Sc4C3 (I-43d) | r²SCAN+rVV10 | net moment: 0.00 μB/atom
GeTe2 (I-42d) | rev-vdW-DF2 | net moment: 0.00 μB/atom
YAlSe3 (Pm) | r²SCAN+rVV10 | net moment: 0.00 μB/atom
CsSb₂S₄ (P1̄) | r²SCAN | net moment: 0.00 μB/atom
pyrochlore Nd₂Pt₂O₇ | r²SCAN (remark: 4f moments left out) | net moment: 0.00 μB/atom
scheelite strontium tungsten oxide | r²SCAN | net moment: 0.00 μB/atom
LiCaGe2 (Pnma) | r²SCAN | net moment: 0.00 μB/atom
MgPt₇ (Fm3̄m) | r²SCAN | net moment: 0.00 μB/atom
LaRh₂B₂C (I4/mmm) | r²SCAN | net moment: 0.00 μB/atom
HfZr5N4 (C2/m) | r²SCAN | net moment: 0.00 μB/atom
Na₃Au₃Bi₂ (R3̄m) | r²SCAN+rVV10 | net moment: 0.00 μB/atom
MgPt2Ge (Cmcm) | r²SCAN+rVV10 | net moment: 0.00 μB/atom
MnFe4Si3 (Amm2) | r²SCAN (remark: the magnetic order is undecided) | net moment: 1.31 μB/atom; vs expt.: MnFe4Si3 (alloy, P63/mcm): saturation moment per atom = 0.9523 μB (20 K, vibrating-sample magnetometry)
DyThNi₄ (Pmmm) | r²SCAN (remark: 4f moments left out; the magnetic order is undecided) | net moment: 0.00 μB/atom
BaSiTeO₆ (P312) | r²SCAN+rVV10 | net moment: 0.00 μB/atom
cobaltous arsenate (Co₃(AsO₄)₂) (P2₁/c) | r²SCAN+U (remark: the magnetic order is undecided) | net moment: 0.23 μB/atom
MgNi₂P₄ (Fddd) | r²SCAN | net moment: 0.00 μB/atom
Ni₆AlGe (Fm3̄m) | r²SCAN | net moment: 0.15 μB/atom
Ni2ZnGe (Fm-3m) | PBEsol | net moment: 0.00 μB/atom
RaBa₃N₂F₂ (Cm) | r²SCAN | net moment: 0.00 μB/atom
Mg₆ZnMnO₈ (P4/mmm) | r²SCAN+U | net moment: 0.00 μB/atom
MnCoGe (P6₃mc) | r²SCAN (remark: the magnetic order is undecided) | net moment: 0.00 μB/atom; vs expt.: MnCoGe (Pnma): saturation moment per atom = 1.29 μB (polycrystal, 2 K, magnetometry to 7 T)
Ti₃PtN (Pm3̄m) | r²SCAN | net moment: 0.00 μB/atom
AgCoF₆ (P1̄) | r²SCAN+U | net moment: 0.00 μB/atom